- In2Al3P5 [Imm2]: MACE-MPA-0 (machine-learned potential) E_form -0.45 eV atom⁻¹
- delafossite CoPdO2(11-20), 4.2 Å film: GGA-PBEsol work function Φ 4.75 eV; vs experiment: CoPdO2 (R-3m): work function = 7.8 eV (single crystal, (0001) face, scanning tunnelling microscopy)
- Al3BN4, nanosheet: GGA-PBEsol (remark: doubtful: the cell and its end members may not have kept one structure) mixing enthalpy ΔH_mix with respect to BN and AlN in the same 2D structure 191.4 meV atom⁻¹
- L12 Ni3Cu(111), 8.1 Å film: GGA-PBE work function Φ 4.99 eV